First-principles data

Calculations on K5LiGe2O7 (space group P2_1/c, No. 14) with r2SCAN yield a volume per atom of 16 A^3/atom.
With r2SCAN+U, we obtain for AcInPuO6 (space group P-31c, No. 163) a volume per atom of 16 A^3/atom.
Calculations on ZnIn2SnSb4 (space group I-42m) with r2SCAN+rVV10 yield a volume per atom of 33 A^3/atom.
With r2SCAN, we obtain for NiPS (space group Pca21) a volume per atom of 14 A^3/atom. Experiment gives NiPS (P213) a volume of 14.16 Å³/atom (diffraction).
With r2SCAN, we obtain for Ba2AuO4 (space group I4/mmm, No. 139) a volume per atom of 16 A^3/atom.
With r2SCAN+U+rVV10, we obtain for Cs3SrMn2Cl9 (space group P-3m1, No. 164) a volume per atom of 29 A^3/atom.
With r2SCAN, we obtain for Zr2CoRh (space group P2_1/m, No. 11) a volume per atom of 17 A^3/atom.
With r2SCAN, we obtain for Sc4Zr2In3N3 (space group C2/c, No. 15) a volume per atom of 17 A^3/atom.
With r2SCAN, we obtain for Na3Al(PO4)2 (space group C2/m, No. 12) a volume per atom of 11 A^3/atom.
With r2SCAN, we obtain for hexagonal TmH3 (space group P-3c1, No. 165) a volume per atom of 9 A^3/atom.
Calculations on double hexagonal close-packed Ce (space group P6_3/mmc, No. 194) with r2SCAN yield a volume per atom of 26 A^3/atom. Measurements on Ce (Fm-3m) find a volume of 34.37 Å³/atom (diffraction).
Calculations on Ba4Ga3Ge (space group Pmm2, No. 25) with r2SCAN yield a volume per atom of 35 A^3/atom.
With r2SCAN, we obtain for SrPtPuO6 (space group P-31c, No. 163) a volume per atom of 15 A^3/atom.
With r2SCAN, we obtain for Bi6Cr2O15 (space group Ccc2, No. 37) a volume per atom of 16 A^3/atom.
With r2SCAN, we obtain for Pt5TlP (space group P4/mmm) a volume per atom of 16 A^3/atom.
With r2SCAN, we obtain for Ta2Co3 (space group Fdd2, No. 43) a volume per atom of 13 A^3/atom.
Calculations on Ir2PdZn6 (space group P-31m, No. 162) with r2SCAN yield a volume per atom of 14 A^3/atom.
Calculations on Sr2InSn (space group P21/m) with r2SCAN yield a volume per atom of 36 A^3/atom.
With r2SCAN, we obtain for Li3Au (space group Fm-3m) a volume per atom of 15 A^3/atom. In experiments on Li3Au (Fm-3m), the volume is 15.64 Å³/atom (diffraction).
Calculations on Cs3Sb2 (space group C2/c, No. 15) with r2SCAN+rVV10 yield a volume per atom of 48 A^3/atom.
Calculations on Fr2CoSiO4 (space group Cmc21) with r2SCAN+U yield a volume per atom of 20 A^3/atom.
Calculations on Ba6MgZn2 (space group Immm, No. 71) with r2SCAN yield a volume per atom of 46 A^3/atom.
With r2SCAN, we obtain for FeCo2Ir (space group P4/mmm) a volume per atom of 12 A^3/atom.
With r2SCAN+rVV10, we obtain for Li2CaNpTe4 (space group P2/m) a volume per atom of 29 A^3/atom.
Calculations on ScMoO2 (space group C2/c) with r2SCAN+U yield a volume per atom of 14 A^3/atom.
With r2SCAN, we obtain for KBaMnH6 (space group F-43m, No. 216) a volume per atom of 14 A^3/atom.
With r2SCAN, we obtain for Sr8Ca2La (space group C2/m, No. 12) a volume per atom of 52 A^3/atom.
With r2SCAN, we obtain for Zr8Sn2Sb (space group C2/m, No. 12) a volume per atom of 23 A^3/atom.
With r2SCAN+rVV10, we obtain for Rb2ScPuTe4 (space group P2/m, No. 10) a volume per atom of 36 A^3/atom.
Calculations on Zr3NiPt2Zn3 (space group P-62m, No. 189) with r2SCAN yield a volume per atom of 17 A^3/atom.
Calculations on MnRhO4 (space group P2_1/c, No. 14) with r2SCAN+U yield a volume per atom of 10 A^3/atom.
Calculations on Ag3ScCl6 (space group R-3, No. 148) with r2SCAN yield a volume per atom of 24 A^3/atom.